Calculated properties

compound  symmetry  system  method  remark  VBM depth below vacuum [eV]  measured
(010)-oriented Al1 B3 Ga2 N6 surface  Cm, monoclinic  film thickness 12.9 Å  HSE03  doubtful: the cells may differ in a second way, such as a distortion that only some of them made, so their differences needn't come from the stated change  5.43  -
Al2PAs  Cm  (010) surface, 9.9 Å film  PBEsol  -  5.52  -
Pb1 Se1  -  film with its surfaces parallel to the (110) planes, ~13 Å thick, outermost Pb replaced by Ge  rev-vdW-DF2  -  5.44  -
(11-20)-oriented Al1 As1 Ga1 N1 surface  P3m1, trigonal  film thickness 5.3 Å  PBEsol  -  5.03  -
(001)-oriented Mg1 O6 Ta2 surface  P4₂/mnm, tetragonal  film thickness 18.4 Å  PBE  -  7.63  -
Te8S  C2  (100) surface, 11.0 Å film  PBEsol  doubtful: the k-points may have missed a band edge, or a crossing of bands  4.81  -
(11-20)-oriented ordered Sn₂.₅Ge₀.₅C₂ surface  R3m, rhombohedral  film thickness 3.7 Å  r²SCAN  -  5.04  -
InGaO3  R-3  (0001) surface, 14.1 Å film  PBE+D3  -  6.25  -
SnSSe  Cm  sheet, 1 layer  PBE+D3(BJ)  doubtful  6.12  -
(010)-oriented ordered Cd₀.₅Zn₀.₅O surface  Pmc2₁, orthorhombic  film thickness 12.0 Å  PBEsol  -  5.63  -
ordered InTe₀.₂₅Se₀.₂₅S₀.₅  Cm, monoclinic  nanosheet, layer count 1  r2SCAN+rVV10  doubtful  6.10  -
(110)-oriented ordered Ge₀.₂₅Si₀.₇₅ surface  Cmcm, orthorhombic  H-terminated 6.3 Å slab  r²SCAN  -  4.98  -
(11-20)-oriented ordered Sn₀.₅Ge₀.₅S₀.₅Te₀.₅ surface  R3m, rhombohedral  film thickness 8.2 Å  HSE06@PBE  -  4.87  -
(11-20)-oriented CuPt-ordered Ga₀.₅Al₀.₅As surface  -  film thickness 8.0 Å  PBE  -  5.14  -
(10-10)-oriented wurtzite MgTe surface  -  film thickness 11.9 Å  PBE+D3  -  5.85  -
(001)-oriented diamond cubic Si surface  -  H-terminated 5.4 Å slab  PBEsol  -  5.36  -
(110)-oriented chalcopyrite CdGeAs₂ surface  -  film thickness 8.4 Å  r²SCAN  -  5.21  -
wurtzite MgS  P63mc  (10-10) surface, 13.9 Å film  HSE06@PBE  -  7.08  -
(010)-oriented Ge1 O4 Zr1 surface  Cmmm, orthorhombic  film thickness 6.7 Å  PBE  -  7.38  -
(110)-oriented zinc-blende ZnTe surface  -  film thickness 10.9 Å  PBE  -  5.19  ionisation energy = 5.76 eV ((110) face)
Zn3S2Se  Imm2  (100) surface, 7.6 Å film  LDA  -  6.06  -
CuPt-ordered In2PAs  R3m  (11-20) surface, 4.2 Å film  LDA  -  5.41  -
ordered Sb₂Se₀.₅Te₂.₅  Cm, monoclinic  nanosheet, layer count 1  RPBE+D3(BJ)  doubtful  5.08  -
(010)-oriented O2 Te1 surface  P2₁2₁2₁, orthorhombic  film thickness 7.4 Å  HSE06@PBE  -  6.64  -